Calculated properties

Crystal; Symmetry; System; Functional; Remark; Result; expt.
Ba6Se3S2; C2, No. 5; -; LAK; doubtful: it includes the strain energy of another functional's geometry; formation enthalpy -2.12 eV atom⁻¹; -
Sr4NiO6; R-3c, No. 167; -; HSE06 hybrid DFT; -; "calculated largest eigenvalue gap in the neighborhood of the Fermi level 2.901 eV; calculated electronic gap between occupied and empty levels 2.901 eV"; -
CsK2Br3; P-3m1, No. 164; S_Br defect (next to 6 K), 1 out of 12; PET-OMat-S (machine-learned potential); -; ΔE_sub 2.92 eV; -
Sc4PtNi2Au; R-3m; (10-10) surface, 5.3 Å film; SevenNet-0 (machine-learned potential); -; surface formation energy 1.05 J/m²; -
Y2ScNiCu2Al3; Amm2, No. 38; Au_Cu defect, 1 out of 8; r2SCAN+SOC; doubtful: it includes the strain energy of another functional's geometry; ΔE_sub -1.24 eV; -
Mg6Ir2Ag; P-3m1, No. 164; (11-20) slab, thickness t = 6.8 Å; HSE06 hybrid DFT; -; calculated VBM–CBM gap 0.00 eV; -
ordered In0.5Al0.5O; R-3m, No. 166; Si_Al defect, 1 out of 7; revTPSS; doubtful: it includes the strain energy of another functional's geometry; ΔE_sub 1.16 eV; -
calcium metavanadate; C2/m, No. 12; C_O defect (site 3 of 3), 1 out of 18; r2SCAN meta-GGA; doubtful: differences from other cells or methods may come from unequal k-meshes, smearings or other settings; highest spin magnetic moment among all atomic sites 0.923 μB; -
HP2-silicon(IV) sulfide; -; Ir_Si defect (site 1 of 3), 1 out of 12; r2SCAN meta-GGA; -; calculated electronic gap between occupied and empty levels 0.579 eV; -
BaMnAl3; Pm-3m, No. 221; -; optB88-vdW; -; V/N 21.6 Å3/atom; -
La2Sb; I4/mmm, No. 139; (100) slab, thickness t = 4.6 Å; DFT (PBEsol); -; calculated VBM–CBM gap 0.00 eV; bulk La2Sb (I4/mmm): band gap 0 eV (a metal, no gap)
V3Cr5; P4/mmm, No. 123; (110) slab, thickness t = 6.1 Å; PET-OMat-S (machine-learned potential); -; surface formation energy 3.01 J/m²; -
ScAgAl; P-62c, No. 190; -; PET-OMAD-S (machine-learned potential); doubtful; K0 88 GPa; -
Ag2P2O7; C2/m, No. 12; -; r2SCAN meta-GGA; -; DOS near EF (about ±0.4 eV) 0.296 states/eV per atom; -
Y2Mo2Ge2C; -; (100) film, about 9 Å thick (on the ordered crystal's own axes), with Cr for the outermost Mo; DFT (PBEsol); -; work function φ 3.62 eV; -
Ta3Nb5N8; P-6m2; -; r2SCAN meta-GGA; -; formation enthalpy -1.29 eV atom⁻¹; -